Calculated properties

monoclinic wolframite scandium niobate / GW (G₀W₀@r2SCAN) / computed band gap: 5.3 eV; vs measured: band gap = 4.8 eV (monoclinic wolframite-type, powder, UV-vis diffuse reflectance)
MgCd2ZnO4 [R3m, #160] / AM05+U / computed band gap: 0.3 eV